| compound | symmetry | case | theory | remark | result | experiment |
|---|---|---|---|---|---|---|
| ordered Hf0.5Ti0.5O2 | I-4m2, tetragonal | +2.4% biaxial strain in the (001) plane, other dimensions held | GW (G0W0@PBE) | - | theoretical Eg 3.76 eV | Hf0.5Ti0.5O2 (orthorhombic, Pbcn): optical gap 3.42 eV (film, annealed, indirect allowed transition, XPS Hf:Ti 0.38:0.62, optical absorption) |
| PbSn4Te5 | I4/mmm | - | r²SCAN | - | theoretical Eg 0.30 eV | - |
| Ca3SnI8 | P3m1 | -0.5% biaxial strain in the (0001) plane | LDA | doubtful | directionally averaged hole effective mass (harmonic mean) 1.838 m₀ | - |
| V2GeO4F2 | Pnma, orthorhombic | -2% biaxial strain in the (100) plane | r²SCAN | - | largest local magnetic moment (spin contribution) 1.519 Bohr magnetons; ΔE vs. the undeformed cell 3.187 meV/atom | - |
| RuAl5 | R-3c, rhombohedral | - | PBE | - | density of states within about 0.4 eV of the Fermi energy 0.448 states/eV per atom | - |
| CaAl2HfO6 | Pmma, orthorhombic | Pmma order with 67% unlike pairs | PBEsol | - | formation energy from the elements -3.23 eV atom⁻¹ | - |
| NiIn2 | Fm-3m, cubic | - | PBEsol | - | formation energy from the elements -0.16 eV atom⁻¹ | - |
| CsAu3AsCl | P3m1, trigonal | on the lattice of CsAu3PCl | PBE | - | theoretical minimum direct band gap 0.767 eV | - |
| ZrVS4 | P-6m2 | +1% biaxial strain in the (0001) plane, other dimensions held | HSE03 | - | theoretical Eg 0.00 eV | - |
| ordered Ge0.5Si0.5O2 | Cc, monoclinic | +2% biaxial strain in the (100) plane | r²SCAN | - | atomic volume 15.2 A^3/atom | - |
| Ta3Nb3V2N8 | P3m1, trigonal | -2% uniaxial strain along [11-20] | r²SCAN | - | unit cell dimension c 22.63 Å; ρ 10.54 g/cm³; average distance from each atom to its closest neighbor 2.165 Å; shortest bond length from Nb to its first coordination sphere 2.200 Å; longest center-to-vertex distance in the Nb coordination polyhedron 2.230 Å; average transverse strain 0.403 % | - |
| cubic double perovskite Ba2YNbO6 | - | -1.5% uniaxial strain along [111] | PBEsol | - | unit-cell parameter a 8.393 Å; ρ 6.208 g/cm³; average distance from each atom to its closest neighbor 2.196 Å; shortest bond length from O to its first coordination sphere 1.985 Å; longest center-to-vertex distance in the O coordination polyhedron 2.212 Å; average transverse strain 0.462 % | unstrained Ba2YNbO6 (Fm-3m): a = 8.432 Å (diffraction); unstrained Ba2YNbO6 (Fm-3m): density 6.11 g/cm³ |
| wurtzite InN | P6_3mc, hexagonal | -3.6% biaxial strain in the (11-20) plane | MACE-MPA-0 (machine-learned potential) | - | atomic volume 15.5 A^3/atom | unstrained InN (P63mc): volume 15.39 Å³/atom (diffraction) |
| KAlHf2O6 | P4/mmm | - | SCAN | - | theoretical minimum direct band gap 0.940 eV | - |
| WSSe | P-3m1, trigonal | - | r²SCAN | - | me* 0.66 m₀ | - |
| Gd2Au3In5 | P-4m2, tetragonal | - | PBE+U | - | net spin moment 0.00 μ_B/atom | - |
| GeBi2Te4 | R-3m, rhombohedral | - | rVV10 | - | unit-cell parameter a 4.431 Å; unit cell dimension c 41.89 Å; ρ 6.999 g/cm³; average distance from each atom to its closest neighbor 3.091 Å | a = 4.323 Å (trigonal), density 7.512 g/cm³ (trigonal, X-ray density) |
| Rb3Na2Br5 | I4/mmm | - | HSE06 | - | theoretical Eg 4.96 eV | - |
| ordered Hf0.5Zr0.5O2 | R-3m, rhombohedral | - | CHGNet 0.3.0 (machine-learned potential) | - | atomic volume 11.1 A^3/atom | - |
| TiSiC2 | Cm, monoclinic | -2.4% biaxial strain in the (001) plane | PBE | - | longest center-to-vertex distance in the C coordination polyhedron 2.060 Å; (001) out-of-plane strain 1.893 % | - |
| Hf2VC3 | P-3m1, trigonal | - | SevenNet-l3i5 (machine-learned potential) | without LO-TO splitting | maximum zone-center phonon frequency (no LO-TO splitting) 642 cm^-1 | - |
| Tl3AsSe3 | R3m, rhombohedral | -2% biaxial strain in the (10-10) plane | PBE | without LO-TO splitting | maximum zone-center phonon frequency (no LO-TO splitting) 231 cm^-1 | - |
| ordered GaAs0.2Sb0.8 | Imm2, orthorhombic | +1.5% uniaxial strain along [100], other dimensions held | PBE | - | average distance from each atom to its closest neighbor 2.628 Å; shortest bond length from Sb to its first coordination sphere 2.686 Å; longest center-to-vertex distance in the Sb coordination polyhedron 2.704 Å | - |
| InGa2As2Sb | Imm2, orthorhombic | +2% biaxial strain in the (001) plane | PBEsol | - | longest center-to-vertex distance in the Sb coordination polyhedron 2.771 Å; (001) out-of-plane strain -1.973 % | - |
| TiVO4 | Pmn2_1, orthorhombic | - | rVV10+U | - | net spin moment 0.17 μ_B/atom | - |
| BaNdV2O5 | P4/mmm | - | PBEsol | doubtful: the cells may be in different spin or electronic states, so their differences needn't come from the stated change | spin polarisation of the electronic states near the Fermi level 60.13 % | - |
| K4AgAuSbP | Cm, monoclinic | - | SevenNet-0 (machine-learned potential) | - | Hill-averaged shear modulus GH 7.42 GPa; Young's modulus E in the Hill approximation 19.42 GPa | - |
| CuI | - | two-dimensional crystal | SCAN | - | formation energy from the elements -0.27 eV atom⁻¹ | - |
| wurtzite GaN | P63mc | - | HSE06 | - | theoretical Eg 2.76 eV | band gap 3.39 eV (2H, direct) |
| ordered W0.75Mo0.25O3 | Pmm2, orthorhombic | -2.4% uniaxial strain along [010] | PBE | doubtful | directionally averaged hole effective mass (harmonic mean) 1.663 m₀ | - |
| L10 PtPd | - | - | PBE | - | density of states within about 0.2 eV of the Fermi energy 1.910 states/eV per atom; Hill-averaged shear modulus GH 58.39 GPa; Young's modulus E in the Hill approximation 160.4 GPa; single-crystal elastic constant C11 313.2 GPa; single-crystal elastic constant C12 140.4 GPa; single-crystal elastic constant C13 182.8 GPa | - |
| Co3PbC | Pm-3m, cubic | - | PBE | - | net spin moment 0.44 μ_B/atom | - |